Calculations on Cd5S3Se2 (No. 160) with PBEsol yield a formation energy per atom of -0.59 eV atom⁻¹.
With r2SCAN, we obtain for a (0001) slab of HgSn3 (No. 194) (8.2 Å thick film) a workfunction of 3.84 eV.
With r2SCAN+D3(BJ), we obtain for Cs2YAgF6 (No. 225) (remark: doubtful: it includes the strain energy of another functional's geometry) a formation energy per atom of -3.24 eV atom⁻¹.
With PBEsol, we obtain for neutral V_Al (6-fold site) in theta-alumina (supercell size: 30 atoms, chemical potential limit: O-rich) a formation energy E_f of 4.95 eV.
With vdW-DF-cx, we obtain for the (010) surface of PtPdSi2 (P21/m) (3.6 Å film) a calculated band gap E_g of 0.00 eV.
With GLLB-SC, we obtain for β-quartz-type beryllium fluoride a m_e* of 0.73 mₑ.
With PBE, we obtain for Hf substituting for Ta (site 1 of 2) in TaNbC (P2/m) (1 in 8) a D(E) averaged from about 0.4 eV below to about 0.4 eV above E_F of 0.412 states/eV per atom.
Calculations on N_O (site 2 of 3) in B-tantalum pentoxide (5% N-doped) with PBE yield a net spin magnetic moment per cell of 1 μ_B and a maximum local spin moment of 0.526 μ_B.
With r2SCAN+SOC, we obtain for a (11-20) slab of hexagonal molybdenum phosphide (8.1 Å thick film) a workfunction of 4.57 eV.
With PBE, we obtain for a (010) slab of Ga3AlAs4 (No. 8) (5.9 Å thick film) an ionisation energy of 5.28 eV.
With PBE, we obtain for a (11-20) slab of MgCdZnTe3 (No. 156) (6.8 Å thick film) a calculated minimum direct energy gap of 1.825 eV.
Experimentally, Li2MnO3 (C2/m) has an ordered moment of 2.296 μB (single crystal, for Mn, 10 K, single-crystal neutron diffraction). Calculations on layered Li2MnO3 (No. 12) with revPBE yield a maximum local spin moment of 2.630 μ_B.
With TPSS, we obtain for neutral V_Si in willemite-II silicon nitride (No. 220) (supercell size: 28 atoms, chemical potential limit: N-rich) (remark: doubtful: it includes the strain energy of another functional's geometry) a formation energy E_f of 7.74 eV.
With MS2, we obtain for a sheet of W2Mo2Te7Se a D(E) averaged from about 0.4 eV below to about 0.4 eV above E_F of 0.222 states/eV per atom.
In the lab, NiAl (Pm-3m) shows a work function of 4.8 eV (single crystal, (110) face). With r2SCAN, we obtain for a (001) slab of nickel monoaluminide (NiAl) (No. 59) (20.4 Å thick film) a workfunction of 3.89 eV.
In experiments on bulk SiC (3C, F-43m), the smallest direct gap is 6.0 eV (298 K). Calculations on a (110) slab of 3C-silicon carbide (No. 216) (H-passivated thin film, t = 9.3 Å) with HSE06@PBE yield a calculated minimum direct energy gap of 2.973 eV.